Within PET-OMat-S (machine-learned potential), Y₃Sc₄AlN₈ in Pm is found to have a lowest optical phonon frequency at Γ (imaginary shown as negative) of 105.4 cm-1. ordered Cd₀.₅Hg₀.₅Se in P3m1 was studied in Stillinger-Weber (force field), where its lowest optical phonon frequency at Γ (imaginary shown as negative) equals 58.80 cm-1. w-BN in P63mc (+1% biaxial strain in the (10-10) plane) was studied in PET-OMat-S (machine-learned potential), where its lowest optical phonon frequency at Γ (imaginary shown as negative) equals 454.1 cm-1. Within r2SCAN, corundum-type indium oxide (sheared by +1.5% between the [11̄00] and [0001] axes) is found to have a lowest optical phonon frequency at Γ (imaginary shown as negative) of 127.3 cm-1, a one-third of the trace of the high-frequency dielectric tensor of 4.473 and a static refractive index n(0) averaged over directions of 2.115. In the lab, unstrained In2O3 (Ia-3) shows an electronic permittivity of 3.95 and a refractive index of 1.9985 (minimum-deviation prism).